First-principles data

orthorhombic ordered PtGe0.5Si0.5 (space group Pmc21, orthorhombic)
functional: PBEsol
atomic volume: 15.6 A^3/atom

AlB2-type B2Cr
functional: PBEsol
atomic volume: 7.4 A^3/atom
observed: volume = 7.82 Å³/atom (diffraction)

tetragonal AsBaPRh2 (space group I4mm, tetragonal)
functional: PET-MAD-S 1.6 (machine-learned potential)
atomic volume: 20.7 A^3/atom

hexagonal Hf2S (hafnium sulfide) (space group P63/mmc, hexagonal)
functional: PBE
atomic volume: 19.5 A^3/atom

SiC3 (space group P-4m2)
functional: LDA
atomic volume: 7.9 A^3/atom

orthorhombic CCaO3 (space group Pnma, orthorhombic)
functional: PBE
atomic volume: 12.9 A^3/atom
observed: volume = 11.35 Å³/atom (diffraction)

Sc2SeTe2 (space group R3m)
functional: PET-OMAD-S+D3(BJ) (machine-learned potential)
atomic volume: 25.2 A^3/atom

tetragonal Ge2PbSi (space group P-4m2, tetragonal)
functional: PBEsol
atomic volume: 25.8 A^3/atom

trigonal AgCuAl intermetallic (space group P3m1, trigonal)
functional: MACE-MPA-0 (machine-learned potential)
atomic volume: 15.2 A^3/atom

bct Sn (space group I4/mmm)
functional: MACE-MPA-0 (machine-learned potential)
remark: doubtful: it relaxed to a cell whose proportions differ from the given one's by over 8%
atomic volume: 27.5 A^3/atom
observed: volume = 29.51 Å³/atom (diffraction)

tetragonal MgTaNbO6 (magnesium tantalum niobium oxide) (space group P42nm, tetragonal)
functional: MACE-MPA-0+D3(BJ) (machine-learned potential)
atomic volume: 11.6 A^3/atom

trigonal ordered AlAs0.875P0.125 (space group P3m1, trigonal)
functional: PBEsol
atomic volume: 22.6 A^3/atom

trigonal ordered CdSe0.125S0.375Te0.5 (space group P3m1, trigonal)
functional: Stillinger-Weber (force field)
atomic volume: 29.5 A^3/atom

orthorhombic ordered K0.5Na0.5BiHf2O6 (space group Pmm2, orthorhombic)
functional: PBEsol
atomic volume: 13.8 A^3/atom

orthorhombic S (space group Cmmm, orthorhombic)
functional: LDA
atomic volume: 16.1 A^3/atom
observed: S (Fddd): volume = 25.78 Å³/atom (diffraction)

Ni2GaBi (space group Pmn21)
functional: MACE-MPA-0 (machine-learned potential)
atomic volume: 16.2 A^3/atom